DFT results

With PET-MAD-S 1.6 (machine-learned potential), we obtain for cubic Si4Ge3C [P-43m, No. 215] a mean atomic volume of 18 Å^3/atom. Calculations on the (110) surface plane of Heusler TiCo2Mn (4.1 Å film) with PW91 (remark: doubtful) yield a DOS near EF (about ±0.2 eV) of 0.974 states/eV per atom, a spin polarization P close to the Fermi level of -7.79 % and a largest single-site spin moment (m_max) of 3.148 Bohr magnetons. With MACE-MPA-0 (machine-learned potential), we obtain for I_S (site 1 of 4) in monoclinic Mo3S4SeTe [Cm, No. 8] (1 in 20) (remark: doubtful: it includes the strain energy of another functional's geometry) a ΔE_sub of 1.4 eV. With PBE+D3(BJ), we obtain for a 2D form of monoclinic W2MoS3Se3 [Cm, No. 8] (1 layer) a cleavage energy of 0.6 J m⁻². Calculations on cubic VCr [Pm-3m, No. 221] with DFT (LDA) yield a DOS near EF (about ±0.4 eV) of 0.884 states/eV per atom, an isotropically averaged Drude plasma energy of 7.564 eV and a (ρλ)_avg over directions of 5.606 10⁻¹⁶ Ω m². With DFT-PBE, we obtain for rhombohedral Sn4Se7S [R3m, No. 160] (remark: doubtful: it includes the strain energy of another functional's geometry) an energy relative to the composition-weighted average of SnS2 and SnSe2 in their Fd-3m forms of 1.679 meV per atom. With DFT-r2SCAN, we obtain for monoclinic BaSnS2 [P2_1/c, No. 14] an average bond length from Sn to its 3 closest atoms of 2.580 Å. Calculations on the (001) surface plane of B33 ZrNi [Cmcm, No. 63] (10.2 Å film) with DFT-PBEsol yield a WF of 3.3 eV. Calculations on neutral V_B (site 1 of 2) in hexagonal boron nitride [P-6m2, No. 187] (36-atom cell) with r2SCANh yield a calculated largest energy gap near the Fermi level of 2.352 eV, a calculated HOMO-LUMO energy gap ΔEHL of 0.000 eV, a net spin magnetic moment per cell of 2.999 Bohr magnetons and a largest single-site spin moment (m_max) of 0.622 Bohr magnetons. Measurements on undoped BN (P-6m2) find an optical gap of 6.04 eV (deep-UV cryogenic micro-photoluminescence of the exciton). Calculations on Sb_Sn in monoclinic Na6ZnSn2 [C2/m, No. 12] (25% Sb) with DFT-PBE yield a DOS near EF (about ±0.4 eV) of 0.248 states/eV per atom. Calculations on the (11-20) surface plane of trigonal ScAlN2 [P3m1, No. 156] (5.0 Å film) with DFT-PBE yield an average nearest-neighbor distance of 1.901 Å, a distance between the top and bottom atomic planes of the slab of 3.479 Å and a minimum atomic pair distance r_min of 1.822 Å. With DFT-r2SCAN, we obtain for the (100) surface of Mg3SSeTe [Imm2] (4.3 Å film) (remark: doubtful: the cells may differ in a second way, such as a distortion that only some of them made, so their differences needn't come from the stated change) a CBM depth below vacuum of 2.7 eV. With PET-MAD-S 1.6 (machine-learned potential), we obtain for monoclinic HfZrS2Te2 [Pm, No. 6] (remark: doubtful: it includes the strain energy of another functional's geometry) a formation energy per atom of -1.4 eV per atom. Calculations on Ge3Si5 [Pm] with DFT (LDA) yield a mean atomic volume of 21 Å^3/atom. With DFT-PBE, we obtain for C_N in cubic Ba3NBi [Pm-3m, No. 221] (25% C) a net spin magnetic moment per cell of 0.926 Bohr magnetons. With PBE+D3(BJ), we obtain for orthorhombic NbW2MoSe8 [Pmm2, No. 25] (remark: doubtful) a DOS near EF (about ±0.4 eV) of 0.283 states/eV per atom.